DFT results

At the MACE-MPA-0 (machine-learned potential) level, Fe$_{3}$RuNi$_{8}$ (space group No. 12) shows a formation enthalpy of -0.03 eV/atom.
According to HSE06+D3, C$_{8}$H$_{6}$Br$_{4}$ (space group No. 2) (external pressure of 2 GPa) has a longest C–neighbour distance in the first coordination sphere of 1.477 angstrom and a volumetric strain of -14.20 %.
Measurements on TaSn2 (Fddd) find a volume of 22.04 Å³/atom (diffraction). According to HSE06, TaSn2 (space group P6222) has a volume per atom of 20.4 A^3/atom.
At the rev-vdW-DF2 level, GeFBr (space group No. 12) shows a hole effective mass (harmonic mean over directions) of 0.881 m_0.
According to r2SCAN, γ-brass Au$_{9}$In$_{4}$ (-1.5% isotropic strain within the (001) plane) has an electronic DOS in a window of about ±0.4 eV centered on the Fermi energy of 0.215 states/eV per atom, a strain-induced change in total energy of 3.663 meV/atom and a direction-averaged in-plane stress σ$_{ip}$ (positive for tension) of -1.882 GPa.
According to LDA, InMnAu$_{2}$ (space group No. 225) has a net magnetic moment μ of 0.95 μB per atom.
According to PET-MAD-S 1.6 (machine-learned potential), Li$_{2}$CaAg$_{2}$As$_{2}$ (space group No. 166) (ε_[0001] = -0.75%, uniaxial) has a strain-induced change in total energy of 0.306 meV/atom and a uniaxial stress σ (positive in tension) of -0.658 GPa.
At the MACE-MPA-0 (machine-learned potential) level, RhGa2 (space group P4/mmm) (remark: without LO-TO splitting) shows a highest phonon wavenumber at q = 0 (without LO–TO splitting) of 233 1/cm.
According to GFN1-xTB (tight binding), TiPtS4 (space group I41md) has a calculated VBM–CBM gap of 0.00 eV.
According to DD-RSH-CAM, magnesium gallate (MgGa$_{2}$O$_{4}$) (space group No. 64) has a calculated VBM–CBM gap of 5.47 eV.
At the PBEsol level, TiCo$_{6}$Si$_{5}$ (space group No. 65) shows an electronic DOS in a window of about ±0.4 eV centered on the Fermi energy of 0.763 states/eV per atom, a spin polarization near the Fermi level of -4.28 % and a highest spin moment of any atom of 0.232 μB.
According to r2SCAN, CoNi$_{4}$Ru$_{2}$Ge$_{4}$ (space group No. 156) has an electronic DOS in a window of about ±0.4 eV centered on the Fermi energy of 0.784 states/eV per atom.
At the r2SCAN-L level, K$_{4}$Ta$_{3}$NbO$_{12}$ (space group No. 229) (-2% isotropic strain within the (111) plane) shows a volume per atom of 12.5 A^3/atom.
At the HSE06 level, AuCu2Mg (space group I-4m2) (remark: without LO-TO splitting) shows a highest phonon wavenumber at q = 0 (without LO–TO splitting) of 274 1/cm.
When SrFeO3 (Pm-3m) is measured, the band gap is 0.0 eV (film, ellipsometry). According to HSE12s, cubic perovskite strontium ferrate(IV) (magnetic ordering: UUD) has a calculated VBM–CBM gap of 0.00 eV.
According to r2SCAN, LiTmS2 (space group R-3m) has a highest spin moment of any atom of 1.844 μB.